crystal	symmetry	system	lab value	functional	remark	result
SrAl₂Ge₂O₈	P-3, no. 147	-	-	PBEsol+D3	-	E_f -2.50 eV atom⁻¹
B₂NAs	P-4m2, no. 115	at 2.5 GPa	-	GFN1-xTB (tight binding)	-	V/N 9.5 Å3/atom
Mg₂GeO₄	P-3m1, no. 164	-	-	r2SCAN+D3(BJ)	-	highest Γ-point phonon frequency of the simulation cell 811.7 cm⁻¹
LiPdH	P4/mmm, no. 123	-	-	r2SCAN+SOC	-	E_f -0.40 eV atom⁻¹
hcp Cd	-	at 3 GPa	Cd (P63/mmc) at ambient pressure: resistivity 6.8 μΩ cm (polycrystal, 273 K, handbook value)	PBEsol	-	ρ(300 K) 6.5 μΩ cm
CsScGeBr6	P312	-	-	r2SCAN+D3(BJ)	without LO-TO splitting	highest-frequency Γ mode without LO–TO splitting 257 cm⁻¹
Cd3SnSeTe3	R3m	on the lattice of Cd3ZnSeTe3	-	r2SCAN	without LO-TO splitting	highest-frequency Γ mode without LO–TO splitting 183 cm⁻¹
BaLaZn₂Si₂	P-3m1, no. 164	biaxially strained by +2% in the (0001) plane, cell otherwise fixed	-	LDA	-	average DOS within approximately ±0.2 eV of the Fermi level 0.615 states/eV per atom
Bi₃Sb₂Se	P-3m1, no. 164	-	-	LDA	-	lowest zone-centre optic mode frequency (negative when imaginary) 42.63 cm⁻¹
BaCdBiF	P4/nmm	-	-	PET-MAD-S 1.6 (machine-learned potential)	doubtful: the cell is unstable against strain in DFT	isotropic shear modulus μ (Hill approximation) 17.03 GPa; polycrystalline Young's modulus (Hill) 44.06 GPa; C11 78.07 GPa; C12 13.73 GPa; C13 28.57 GPa; C33 36.19 GPa
Nb2Ge3	I4/mmm	on the lattice of W2Ge3	-	r2SCAN	-	c-axis resistivity–mean free path product 11.11 10⁻¹⁶ Ω m²
Rb3KBr4F4	Amm2	-	-	SevenNet-0 (machine-learned potential)	-	highest Γ-point phonon frequency of the simulation cell 300.1 cm⁻¹; ΔE_mix vs. I4/mmm KBrF and I4/mmm RbBrF 2.772 meV/atom
Ti2PtAl3	R-3m	-	-	HSE06	-	V/N 15.5 Å3/atom
ScAl2B6	P6/mmm	-	-	HSE06	-	E_f -0.35 eV atom⁻¹
La₂NiZnC	P4/mmm, no. 123	-	-	r2SCAN+SOC	-	V/N 21.1 Å3/atom
CaMg₅Bi₄	P-3m1, no. 164	-	-	PBEsol	-	isotropic shear modulus μ (Hill approximation) 18.21 GPa; polycrystalline Young's modulus (Hill) 47.29 GPa; C11 66.56 GPa; C12 32.07 GPa; C13 22.30 GPa; C33 66.46 GPa